{"formula": "Ta2WMoSi8", "sg": "Cmm2, No. 35", "case": "-1% (100) biaxial strain", "xc": "MACE-MPA-0 (machine-learned potential)", "volume [Å³ per atom]": 14}
{"formula": "In3GaSb4", "sg": "P-43m, No. 215", "xc": "DFT-LDA", "volume [Å³ per atom]": 32}
{"formula": "Li2AgAl3O6", "sg": "C2/m", "xc": "MACE-MPA-0 (machine-learned potential)", "volume [Å³ per atom]": 10}
{"formula": "TaMoS3Se", "sg": "P3m1", "xc": "PBE+D3(BJ)", "volume [Å³ per atom]": 19}
{"formula": "GaSc3O6", "sg": "R-3, No. 148", "case": "external pressure of 12 GPa", "xc": "DFT (PBE)", "volume [Å³ per atom]": 11}
{"formula": "Co", "sg": "Fm-3m", "experiment": "volume 11.13 Å³/atom (291 K, diffraction)", "xc": "r2SCAN meta-GGA", "volume [Å³ per atom]": 11}
{"formula": "AgInBi2", "sg": "Immm, No. 71", "case": "-1% (001) biaxial strain", "xc": "PET-OMAD-S (machine-learned potential)", "volume [Å³ per atom]": 27}
{"formula": "NaYSn2O6", "sg": "P4/mmm, No. 123", "xc": "SevenNet-l3i5 (machine-learned potential)", "volume [Å³ per atom]": 13}
{"formula": "TlGaSeTe", "sg": "C2, No. 5", "xc": "MACE-MPA-0 (machine-learned potential)", "volume [Å³ per atom]": 32}
{"formula": "HfTiSe4", "sg": "P-4m2, No. 115", "case": "external pressure of 4 GPa", "xc": "DFT (PBE)", "volume [Å³ per atom]": 22}
{"formula": "Na2Pt", "sg": "P63/mmc, No. 194", "xc": "DFT (PBEsol)", "volume [Å³ per atom]": 21}
{"formula": "NiZnSn2", "sg": "P-3m1, No. 164", "xc": "DFT (PBEsol)", "volume [Å³ per atom]": 19}
{"formula": "SrTiO3", "sg": "P63/mmc", "case": "+2.4% biaxial strain in the (0001) plane", "experiment": "unstrained SrTiO3 (Pm-3m): volume 11.91 Å³/atom (diffraction)", "xc": "r2SCAN+D3(BJ)", "volume [Å³ per atom]": 13}
{"formula": "PtPb4", "sg": "Ccce, No. 68", "experiment": "PtPb4 (P4/nbm): volume 26.55 Å³/atom (diffraction)", "xc": "DFT (PBE)", "volume [Å³ per atom]": 29}
{"formula": "CoFe", "sg": "Pm-3m, No. 221", "case": "uniaxial strain ∥ [111]: +3%", "experiment": "unstrained CoFe (Pm-3m): volume 11.66 Å³/atom (diffraction)", "xc": "EAM (force field)", "volume [Å³ per atom]": 12}
{"formula": "InGa2As3", "sg": "P3m1, No. 156", "xc": "PET-OMAD-S+D3(BJ) (machine-learned potential)", "volume [Å³ per atom]": 24}
{"formula": "PtSSe", "sg": "C2/m", "case": "-2.4% biaxial strain in the (001) plane", "xc": "DFT-LDA", "volume [Å³ per atom]": 17}
{"formula": "B2 YRh", "case": "uniaxial strain ∥ [001]: -0.75%", "experiment": "unstrained YRh (Pm-3m): volume 19.77 Å³/atom (diffraction)", "xc": "DFT-LDA", "volume [Å³ per atom]": 19}
{"formula": "ZrTaTi2Si4", "sg": "Pmmm, No. 47", "xc": "PET-OMAD-S (machine-learned potential)", "volume [Å³ per atom]": 15}
{"formula": "cubic CsPbBr3", "sg": "Pm-3m", "experiment": "volume 40.45 Å³/atom (diffraction)", "xc": "DFT (PBE)", "volume [Å³ per atom]": 43}
{"formula": "LaOs2Si2", "sg": "I4/mmm", "xc": "DFT (PBE)", "volume [Å³ per atom]": 18}
{"formula": "CoNiGeSi", "sg": "P21, No. 4", "case": "uniaxial strain ∥ [100]: -1.2%", "xc": "DFT (PBE)", "volume [Å³ per atom]": 12}
{"formula": "InGaAl2N4", "sg": "P-42m, No. 111", "xc": "rev-vdW-DF2", "volume [Å³ per atom]": 12}
{"formula": "Sn2GeSi", "sg": "P-4m2, No. 115", "xc": "DFT-LDA", "volume [Å³ per atom]": 27}
{"formula": "TiW", "sg": "Cmmm", "case": "-1% biaxial strain in the (001) plane", "xc": "DFT (PBEsol)", "volume [Å³ per atom]": 16}
{"formula": "RuSbAs", "sg": "Pmn21, No. 31", "xc": "DFT (PBE)", "volume [Å³ per atom]": 19}
{"formula": "Cs2AgSbI6", "sg": "P4/mmm", "xc": "PBE+D3", "volume [Å³ per atom]": 45}
{"formula": "hexagonal ReB2", "case": "external pressure of 3 GPa", "experiment": "ReB2 (P63/mmc) at ambient pressure: volume 9.08 Å³/atom (diffraction)", "xc": "SevenNet-l3i5 (machine-learned potential)", "volume [Å³ per atom]": 9}
{"formula": "Y3In2Al2GaN8", "sg": "Cm, No. 8", "xc": "DFT (PBEsol)", "volume [Å³ per atom]": 12}
{"formula": "Y5Pt2Bi", "sg": "I4/mcm, No. 140", "xc": "DFT (PBEsol)", "volume [Å³ per atom]": 25}
{"formula": "HfWO4", "sg": "P21", "xc": "DFT (PBE)", "volume [Å³ per atom]": 11}
{"formula": "Pt2ZnSn", "sg": "F-43m", "case": "at 16 GPa", "xc": "PET-OMAD-S (machine-learned potential)", "volume [Å³ per atom]": 15}